Within PBEsol, Al<sub>2</sub>B<sub>2</sub>GaSb<sub>5</sub> [R3m] is found to have an atomic volume of 24 A^3/atom.

AlC<sub>4</sub>TaTi<sub>6</sub> [P-6m2] was studied in PBEsol, where its formation energy from the elements equals -0.7 eV/atom.

Al<sub>3</sub>Bi<sub>2</sub>O<sub>6</sub>Sb [C2/m] was studied in PBEsol, where its avg. distance from Bi to its 2 NNs equals 2.395 Å and its avg. distance from Sb to its 2 NNs equals 2.349 Å.

CdSn<sub>3</sub>Te<sub>4</sub> [P4/mmm] was studied in HSE06, where its minimum optical phonon frequency ω<sub>min</sub> at the Γ point (imaginary modes negative) equals -28.37 cm⁻¹.

Within optB86b-vdW, CaInLiLu [F-43m] is found to have a C<sub>44</sub> of 40.28 GPa, a ν (Hill average) of 0.228, a longitudinal acoustic velocity (polycrystalline average) of 3.778 km/s, a v<sub>t</sub> (polycrystal) of 2.242 km/s and an elastic-constant Debye temperature T<sub>D</sub> of 251.3 K.

Within optB86b-vdW, Hf<sub>2</sub>NZn [R-3m] ((0001) plane strained biaxially by +1.2%) (remark: doubtful) is found to have an average band velocity magnitude at E<sub>F</sub> of 4.400 10⁵ m/s.

F<sub>3</sub>RbTa [Pm-3m] ((001) plane strained biaxially by -0.75%) was studied in r²SCAN, where its minimum optical phonon frequency ω<sub>min</sub> at the Γ point (imaginary modes negative) equals 76.81 cm⁻¹.

Within rVV10, SbO2At [Cmcm] (-2% biaxial strain in the (001) plane) is found to have a density of states N(E) averaged over approximately E<sub>F</sub> ± 0.2 eV of 0.454 states/eV per atom, an elastic strain energy of 7.187 meV atom⁻¹ and an average of the two in-plane principal stresses (tension taken as positive) of -2.831 GPa.

Bi<sub>2</sub>OSe<sub>2</sub> [C2/m] was studied in r2SCAN+D3(BJ), where its electron band mass equals 0.23 m₀.

Within PBEsol, Ba2AsI [R-3m] (remark: without LO-TO splitting) is found to have a highest-frequency Γ mode without LO–TO splitting of 136 cm⁻¹.

Within r²SCAN, RaSe<sub>3</sub>Sr<sub>2</sub> [P-3m1] (remark: without LO-TO splitting) is found to have a highest-frequency Γ mode without LO–TO splitting of 178 cm⁻¹.

K2AgIrCl6 [P-3m1] (+0.5% uniaxial strain along [1-100]) was studied in r²SCAN, where its minimum optical phonon frequency ω<sub>min</sub> at the Γ point (imaginary modes negative) equals -29.03 cm⁻¹.

Within PBEsol, ordered Mg<sub>0.5</sub>Hg<sub>0.5</sub>S [R3m] is found to have a C<sub>13</sub> of 40.95 GPa, a C<sub>33</sub> of 87.26 GPa, a C<sub>44</sub> of 14.24 GPa, a ν (Hill average) of 0.371, a longitudinal acoustic velocity (polycrystalline average) of 4.013 km/s and a v<sub>t</sub> (polycrystal) of 1.816 km/s.

Within PBEsol, ordered In<sub>0.5</sub>GaAl<sub>1.5</sub>As<sub>2</sub>Bi [Cm] is found to have a formation energy from the elements of -0.1 eV/atom.

Within HSE06, Co<sub>4</sub>NbRh [F-43m] (remark: doubtful) is found to have an atomic volume of 13 A^3/atom.

Within SevenNet-0 (machine-learned potential), Al<sub>4</sub>CdP<sub>4</sub>Te [R3m] (uniaxial strain ε = -2% along [11-20]) is found to have an atomic volume of 23 A^3/atom.

CdO<sub>6</sub>Sn<sub>2</sub>Sr [R3] was studied in PBEsol+D3(BJ), where its calculated E<sub>gap</sub> equals 1.7 eV.

Within PBEsol+DMFT, InNi<sub>9</sub>Sb<sub>2</sub> [P-3m1] is found to have a calculated E<sub>gap</sub> of 0.0 eV.

Within r²SCAN, GePb<sub>5</sub>Sn<sub>2</sub> [Pm] is found to have a formation energy from the elements of 0.2 eV/atom.

RhW<sub>3</sub> [Pm-3n] was studied in HSE06, where its density of states N(E) averaged over approximately E<sub>F</sub> ± 0.2 eV equals 0.747 states/eV per atom, its modulus of rigidity (Hill average) equals 140.7 GPa, its Hill Young's modulus E<sub>H</sub> equals 368.1 GPa, its C<sub>11</sub> equals 644.6 GPa, its C<sub>12</sub> equals 157.6 GPa and its C<sub>44</sub> equals 95.80 GPa.

Ta2NbW3 [P4/mmm] was studied in HSE06, where its calculated E<sub>gap</sub> equals 0.0 eV.

ordered PrCuGe<sub>0.5</sub>Sn<sub>0.5</sub> [P-6m2] was studied in SevenNet-l3i5 (machine-learned potential) (remark: without LO-TO splitting), where its highest-frequency Γ mode without LO–TO splitting equals 205 cm⁻¹.

Within PBEsol, stannite Cu2MnSnSe4 [I-42m] is found to have a minimum optical phonon frequency ω<sub>min</sub> at the Γ point (imaginary modes negative) of 53.89 cm⁻¹.

Within HSE06, MnSn<sub>2</sub> [I4/mcm] is found to have an atomic volume of 23 A^3/atom. Experiment gives it a volume of 19.94 Å³/atom (157 K, diffraction).